DFT results

As measured, the (110) surface of AlSb (F-43m) has an ionisation energy of 5.22 eV ((110) face). Within r²SCAN, AlSb(110) (6.5 Å slab) is found to have an IP of 5.16 eV. Within PBE+D3(BJ), a nanosheet of PbTiCl₃I₃ (No. 143) (2L) is found to have a computed band-gap energy of 1.09 eV. Na₂ZnTaO₄ (No. 187) was studied in r²SCAN, where its lattice constant a equals 3.517 Å. Within PBE+D3(BJ), Ge₂SiC(11-20) (No. 156) (7.2 Å slab) is found to have an IP of 4.70 eV. In₂GaPAs₂ (No. 156) was studied in SevenNet-0 (machine-learned potential) (remark: without LO-TO splitting), where its highest Γ-point phonon frequency equals 333 cm^-1. Within GGA-PBEsol, a neutral Ge monovacancy (VGe) in ordered Sn₀.₅Ge₀.₅Te (No. 123) (32-atom supercell, elemental reference states) (remark: doubtful) is found to have an E_form of 0.22 eV. Within SevenNet-0 (machine-learned potential), a nanosheet of ordered WTe₁.₅S₀.₅ is found to have a formation energy of -0.36 eV per atom. Within GGA-PBEsol, a neutral Al vacancy in theta-Al2Cu (I4/mcm) (24-atom cell, Cu-rich) is found to have an E_form of 1.19 eV. Experiment gives bulk SrNi2Ge2 (ThCr2Si2 type, I4/mmm) a band gap of 0 eV (a metal, no gap). Within WC, SrNi₂Ge₂(101) (No. 139) (11.5 Å slab) is found to have a computed band-gap energy of 0.00 eV. rhombohedral GeTe(11-20) (6.3 Å slab) was studied in RPBE, where its surface energy γ equals 0.26 J m-2. Within DFT-LDA, AgSb (No. 123) (remark: doubtful: the cell and its end members may not have kept one structure) is found to have a mixing energy relative to Ag and Sb in the Fm-3m structure of 44.62 meV per atom. PbSnO₂(11-20) (No. 160) (7.6 Å slab) was studied in GGA-PBE, where its IP equals 4.62 eV. Within AM05, Ba₂CaB₂O₆(100) (No. 12) (12.6 Å slab) is found to have an IP of 3.52 eV. ordered CdS₀.₂Se₀.₄Te₀.₄ (No. 160) was studied in Stillinger-Weber (force field), where its volume equals 29.5 Å3/atom. Cd2STe (P3m1) was studied in Stillinger-Weber (force field), where its volume equals 29.1 Å3/atom. Within DFT-LDA, Si₂GeC (No. 115) (remark: doubtful: it includes the strain energy of another functional's geometry) is found to have a mixing enthalpy with respect to F-43m SiC and F-43m SiGe of 413.5 meV per atom. CrFeTe₂ (No. 44) was studied in GGA-PBE, where its formation energy equals 0.04 eV per atom. Experimentally, InN (P63mc) has an electron affinity of 5.8 eV. InN(10-10) (6.1 Å slab) was studied in vdW-DF-C09, where its CBM depth below vacuum equals 4.46 eV. Within revPBE, a slab model of the (111) surface of ordered Mg₀.₇₅Cd₀.₂₅ (thickness: approx. 8 Å) (remark: doubtful) is found to have a DOS within ~0.2 eV of EF of 0.505 states/eV per atom. FeCoNi(100) (No. 44) (6.0 Å slab) was studied in optB88-vdW, where its DOS within ~0.2 eV of EF equals 1.126 states/eV per atom, its DOS spin polarization near EF equals -53.95 % and its largest local magnetic moment (spin contribution) equals 2.779 μ_B. ScGa2AlO6 (Cm) was studied in MACE-MPA-0 (machine-learned potential), where its formation energy equals -2.71 eV per atom. Cu3NbSeS3 (R3m) was studied in GGA-PBE, where its longitudinal acoustic velocity (polycrystalline average) equals 4.028 km s⁻¹, its S-wave velocity of the polycrystalline material equals 2.375 km s⁻¹ and its ΘD (elastic) equals 280.6 K. Within r²SCAN, Hf substituting for Lu in GeLuScTiO6 (R3) (1 in 4) is found to have a net spin magnetisation per cell of 1 μ_B and a largest local magnetic moment (spin contribution) of 0.232 μ_B. Bi incorporated on the S sublattice (BiS) in 2H-MoS₂ (1/16 substitution) was studied in revPBE, where its computed max. energy gap near EF equals 0.550 eV and its computed electronic gap between occupied and empty levels equals 0.000 eV.